Within vdW-DF-cx, Au_V in CV2 [P-3m1] (1 out of 18) is found to have an electronic DOS in a window of about ±0.4 eV centered on the Fermi energy of 0.580 states/eV per atom.

Within r2SCAN, LiSn3BiTe5 [R3m] is found to have a directionally averaged hole effective mass (harmonic mean) of 0.526 m_e.

Within PET-MAD-S 1.6 (machine-learned potential), a neutral Pd vacancy (12-fold site) in TaPd5Al [P4/mmm] (28-atom cell, from the pure elements) is found to have an E_f of 2.15 eV.

The (110) surface plane of YMoN3 [P21/m] (11.9 Å thin film) was studied in r2SCAN, where its surface energy γ equals 0.96 J m-2.

Zr2MgTi5Ru4 [I4/mmm] (middle pair) was studied in HSE06, where its electronic DOS in a window of about ±0.4 eV centered on the Fermi energy equals 0.468 states/eV per atom.

The (001) surface plane of CoPt [P4/nmm] (21.7 Å thin film) was studied in HSE06 (remark: doubtful: the cells may be in different spin or electronic states, so their differences needn't come from the stated change), where its electronic DOS in a window of about ±0.2 eV centered on the Fermi energy equals 0.347 states/eV per atom, its spin polarization P close to the Fermi level equals -30.14 % and its largest local magnetic moment (spin contribution) equals 2.269 Bohr magnetons.

Within LDA, the (10-10) surface plane of Fe5Sn [P-3m1] (10.6 Å thin film) is found to have an electronic DOS in a window of about ±0.2 eV centered on the Fermi energy of 0.938 states/eV per atom, a spin polarization P close to the Fermi level of -36.42 % and a largest local magnetic moment (spin contribution) of 2.488 Bohr magnetons.

A neutral Na vacancy in CsNa2H2F [Immm] (30-atom cell) was studied in WC (remark: doubtful: the moment doesn't fit the electron count, so bands are partly filled on this k-mesh), where its total magnetization of the cell equals 0.724 Bohr magnetons and its largest local magnetic moment (spin contribution) equals 0.027 Bohr magnetons.

LiO [C2/m] was studied in WC, where its computed widest gap in the density of states around EF equals 2.820 eV and its computed energy separation between the highest filled and lowest empty states equals 2.820 eV. In experiments on LiO (P63/mmc), the optical gap is 3.0 eV (powder, 295 K, UV/Vis diffuse reflectance).

Within r2SCAN, the (010) surface of CdZn4Se2Te3 [Cm] (4.2 Å film) is found to have a computed band gap of 2.69 eV.

Within PBEsol, Ga5PAs3Sb [Imm2] is found to have a GH of 41.36 GPa, an E_Hill of 103.1 GPa, a Poisson's ratio (Hill) of 0.246, an empirically estimated Vickers hardness of 6.246 GPa and a longitudinal acoustic velocity (polycrystalline average) of 4.865 km s⁻¹.

Within r²SCAN+rVV10, the (110) surface plane of Ca2Ni3O8 [C2/m] (15.0 Å thin film) is found to have an IP of 5.43 eV.